SrSi(PO4)2 [C2/m]; HSE06; theoretical energy gap: 7.49 eV
AgCoF5 [C2/c]; PBE+U; cell volume per atom: 14.8 A^3/atom; vs lab value: volume 13.41 Å³/atom (293 K, diffraction)
B2C13N2 [Pc]; r²SCAN+rVV10; exfoliation energy: 22.4 meV Å⁻²
kotulskite (PdTe) [P63/mmc]; r²SCAN; elastic shear modulus: 19 GPa; Young modulus: 54 GPa
La2ScCrO6 [C2/c]; r²SCAN; maximum altermagnetic spin splitting: 0.25 eV; mean altermagnetic spin-splitting energy ⟨ΔE⟩: 0.027 eV; energy by which the lowest altermagnetic ordering is favored over its best non-AM competitor: 8.0 meV per magnetic atom
TlSc2AsSe2 [P-3m1]; rev-vdW-DF2; formation energy from the elements: -1.33 eV per atom
Zr4Sb2H [I4mm]; r²SCAN; K_0: 118 GPa
Mg2CoNi3 [R-3m]; r²SCAN; ρ_calc: 6.03 g cm⁻³; energy relative to the most stable decomposition products: 18 meV per atom; energy of cohesion: 3.80 eV per atom; DOS at the Fermi level: 0.74 per eV per atom
TlScS2 [P63/mmc]; r²SCAN+rVV10; K_0: 59 GPa
LaAcSe2I2 [R-3m]; HSEsol; cell volume per atom: 39.2 A^3/atom
PbBiFeS4 [P1]; a learned potential, on a structure that the potential relaxed and DFT didn't; V_MLIP (MLIP-relaxed geometry, not DFT-relaxed): 23.44 A^3/atom; MLIP formation energy (MLIP-relaxed structure, no DFT relaxation): -0.353 eV per atom; MLIP energy above competing phases (MLIP-relaxed structure, no DFT relaxation): 124 meV per atom
Sr2CoO3 [C2/m], double counting: following, kelvin: 600; PBEsol+DMFT at 600 K; relative DMFT spectral weight of the magnetic ions at the poorer gap edge (taken as 0 for no gap or a gap set by a wide band): 38 %; DMFT lasting moment m averaged over the Co sites: 2.8 μ_B
Y2NiZnSi2 [Pmm2]; r²SCAN; formation energy from the elements: -0.78 eV per atom
Zr2Ta3OsSi2 [P4/mmm]; PBE; formation energy from the elements: -0.52 eV per atom
Ag2BeI4 [I-42m]; r²SCAN+rVV10; net magnetic moment μ: 0.00 Bohr magnetons per atom
LaPtSn [P-62m], spin polarization neglected; PBE; ρ_calc: 10.35 g cm⁻³; energy of cohesion: 5.38 eV per atom; DOS at the Fermi level: 0.32 per eV per atom
ZnHfO3 [R-3]; HSE06; theoretical minimum direct band gap: 5.93 eV; ρ_calc: 8.34 g cm⁻³; energy relative to the most stable decomposition products: 117 meV per atom
ZrMn6Sn4As2 [P6/mmm]; r²SCAN; ρ_calc: 7.26 g cm⁻³; energy of cohesion: 3.59 eV per atom; DOS at the Fermi level: 0.49 per eV per atom
SrPdTeF [P4/nmm]; r²SCAN; ρ_calc: 6.67 g cm⁻³; energy relative to the most stable decomposition products: 117 meV per atom; energy of cohesion: 4.37 eV per atom; DOS at the Fermi level: 0.82 per eV per atom
CrThS3 [Pnma]; r²SCAN; cell volume per atom: 20.8 A^3/atom
SmOCl [P4/nmm]; HSE06 (remark: 4f levels left out); theoretical energy gap: 6.16 eV; vs lab value: optical gap 4.74 eV (tetragonal layered, DyOCl-type, powder, diffuse reflectance spectroscopy)
Na2Cu2TeO6 [C2/m]; PBE; maximum local magnetic moment: 0.56 μ_B; saturation magnetic polarisation J_s: 0.00 T; FM stabilisation energy against the most favourable competing order: -23 meV per magnetic atom
CaRu2As2 [I4/mmm]; PBE; formation energy from the elements: -0.64 eV per atom
SnHPO3 [Cc]; r²SCAN+rVV10; cell volume per atom: 14.0 A^3/atom; vs lab value: volume 14.62 Å³/atom (295 K, diffraction)
Ba2MnTeO6 [Fm-3m]; r²SCAN+U; maximum local magnetic moment: 4.22 μ_B; saturation magnetic polarisation J_s: 0.00 T; FM stabilisation energy against the most favourable competing order: -31 meV per magnetic atom; vs lab value: ordered moment 4.34 μB (for Mn, 2.1 K, neutron powder diffraction)
K2PtTe2 [Immm]; an optimally tuned hybrid (PBE-based); SR exact-exchange weight from optimal tuning: 33.6 %; spatial spread of the Wannier orbital on which the hybrid functional is tuned: 2.97 Å²
RbSbO2F2 [P4/mbm]; HSE06; theoretical minimum direct band gap: 4.10 eV; ρ_calc: 4.94 g cm⁻³; energy relative to the most stable decomposition products: 5 meV per atom
Li3Fe5S8 [P-4]; r²SCAN+rVV10; maximum local magnetic moment: 3.44 μ_B; saturation magnetic polarisation J_s: 0.11 T; FM stabilisation energy against the most favourable competing order: -352 meV per magnetic atom
Tl3MnBr5 [C2/m]; HSE06; HSE06 band gap: 2.92 eV
TiNiGe [R-3m]; r²SCAN; net magnetic moment μ: 0.00 Bohr magnetons per atom
Fe3AlC [R-3m]; r²SCAN; ρ_calc: 6.18 g cm⁻³; energy of cohesion: 5.07 eV per atom; DOS at the Fermi level: 0.64 per eV per atom
La6Ge2As7 [R-3], spin polarization neglected; r²SCAN; cell volume per atom: 27.4 A^3/atom